Calculated properties

formula; symmetry; case; functional; result; experimental value
NiAs-type CrTe; P63/mmc; -; GGA-PBEsol; "a-axis lattice constant 4.042 Å; c 5.949 Å; mass density 7.086 g/cm³; mean nearest-neighbour distance 2.767 Å"; a = 3.981, c = 6.211 Å (NiAs type)
sodium lutetium sulfide; R3̄m; -; HSE06@PBE; computed minimum direct band gap 4.405 eV; -
GaB₂N₂P; P3m1; at 10 GPa; GW (G₀W₀@PBE); computed minimum direct band gap 2.613 eV; -
CuSn4; Ccce; +1% biaxial strain in the (001) plane; GGA-PBE; "a-axis lattice constant 6.515 Å; cell length b 12.02 Å; c 6.342 Å; mass density 7.202 g/cm³; mean nearest-neighbour distance 2.799 Å; minimum first-shell coordination distance d_min of Sn 2.799 Å"; -
La2RuCoO6; Fm-3m; -; SevenNet-0 (machine-learned potential); lowest optical phonon frequency at Γ (imaginary shown as negative) -258.8 1/cm; -
GeBiSbTe₄; -; isolated sheet, +2% in-plane uniaxial strain perpendicular to the shortest lattice vector; GGA-PBE; transverse in-plane strain ε_trans -0.372 %; -
InCu₇O₄; C2/m; +1.5% (001) biaxial strain; GGA-PBEsol; "strain energy 0.703 meV/atom; avg. in-plane stress (+ = tension) 0.552 GPa"; -
Ag4AlVO6; F222; -; GGA-PBE; "mass density 6.729 g/cm³; mean nearest-neighbour distance 1.988 Å; a-axis lattice constant 7.872 Å; cell length b 8.223 Å; c 18.46 Å; mean bond length between the Ag site and its 6 nearest neighbours 2.617 Å"; -
SnSiN₂O; Cc; -; rev-vdW-DF2; computed band gap 2.27 eV; -
ordered Sn₁.₅Ge₀.₅C; P3m1; -3.6% (0001) biaxial strain, out-of-plane dimension fixed; GGA-PBE; density of states within about 0.4 eV of the Fermi energy 0.249 states/eV per atom; -
TaMoS₄; -; isolated sheet; GGA-PBEsol; "a-axis lattice constant 3.232 Å; cell length b 5.607 Å; mean nearest-neighbour distance 2.414 Å; z_max − z_min of the atomic positions 3.113 Å; minimum first-shell coordination distance d_min of S 2.410 Å; maximum distance from S to its first-shell neighbors 2.450 Å"; -
ordered Li₃OCl₀.₅Br₀.₅; P4/mmm; -; r2SCAN+D4; volume per atom 11.7 A^3/atom; -
ordered TiPtS₀.₅Se₃.₅; P3m1; -; PW91; density of states within about 0.4 eV of the Fermi energy 0.295 states/eV per atom; -
NaLuCo₆O₈; R3̄; -; PBE+U; formation enthalpy -1.61 eV per atom; -
AgVO3; Fd-3m; -; r2SCAN+D3(BJ); computed band gap 0.92 eV; -
ScP₂S₄I; P4/mmm; at 1.5 GPa; r2SCAN meta-GGA; volume change -2.461 %; -
LiCoF₄; P2₁/c; +2% [010] uniaxial strain, lateral dimensions fixed; GGA-PBE; "largest on-site spin moment 3.021 μ_B; strain energy 0.487 meV/atom; stress along the uniaxial loading direction (positive for tension) 1.548 GPa"; unstrained LiCoF4 (P21/c): ordered moment = 3.62 μB (for Co, 2 K, neutron powder diffraction)
Cu₆Al₅; C2/c; +3% (001) biaxial strain, out-of-plane dimension fixed; GGA-PBEsol; "mean nearest-neighbour distance 2.490 Å; minimum first-shell coordination distance d_min of Cu 2.471 Å; maximum distance from Cu to its first-shell neighbors 2.709 Å"; -
Ga₃P₂As; Imm2; +2.4% [001] uniaxial strain, lateral dimensions fixed; HSE06@PBE; computed band gap 1.58 eV; -
Nb₃Ta₃PtAl; R3; +2.25% (0001) biaxial strain, out-of-plane dimension fixed; PET-OMAD-S (machine-learned potential); "strain energy 20.06 meV/atom; avg. in-plane stress (+ = tension) 8.064 GPa"; -
GaBSb₂; R3m; -; GGA-PBE; density of states within about 0.2 eV of the Fermi energy 0.051 states/eV per atom; -
GeSi2; Cm; +2% uniaxial strain along [010]; GGA-PBEsol; volume per atom 21.1 A^3/atom; -
Co₃Zn₂O₈; P6₃mc; -; HSE03; net magnetic moment μ 0.23 μ_B/atom; -
IrCuAl₆; P6̄m2; at 2.5 GPa; WC; density of states within about 0.2 eV of the Fermi energy 0.324 states/eV per atom; -
ordered W₀.₇₅Mo₀.₂₅Se₁.₅Te₀.₅; Pmm2; -; PET-OMat-S+D3(BJ) (machine-learned potential); bulk modulus B0 54 GPa; -
Na₂Ge₂Se₅; Cmcm; -2.4% uniaxial strain parallel to [010]; GGA-PBEsol; "maximum distance from Se to its first-shell neighbors 2.394 Å; average Poisson strain 0.760 %"; -
wurtzite magnesium monoxide; -; +1.8% shear deformation between [11̄00] and [0001]; GGA-PBE; electron effective mass 0.34 m0; -
ordered CoGe₀.₂₅Si₀.₇₅; R3; +3% (101̄0) biaxial strain; PET-OMat-S+D3(BJ) (machine-learned potential); "strain energy 22.97 meV/atom; avg. in-plane stress (+ = tension) 10.74 GPa"; -
TaMoS₂Se₂; P6̄m2; +3% (0001) biaxial strain; PBE+D3(BJ); "a-axis lattice constant 3.383 Å; c 12.24 Å; mass density 6.826 g/cm³; mean nearest-neighbour distance 2.524 Å; minimum first-shell coordination distance d_min of Mo 2.460 Å; maximum distance from Mo to its first-shell neighbors 2.460 Å"; -
ordered InTe₀.₅Se₀.₂₅S₀.₂₅; Pm; -; MACE-MPA-0+D3(BJ) (machine-learned potential); lowest optical phonon frequency at Γ (imaginary shown as negative) 37.10 1/cm; -
ordered Hf₀.₅Ti₀.₅N; P4/mmm; -; r2SCAN meta-GGA; lowest optical phonon frequency at Γ (imaginary shown as negative) 206.5 1/cm; -
PbWO₅; Pm; -; GGA-PBE; electron effective mass 0.42 m0; -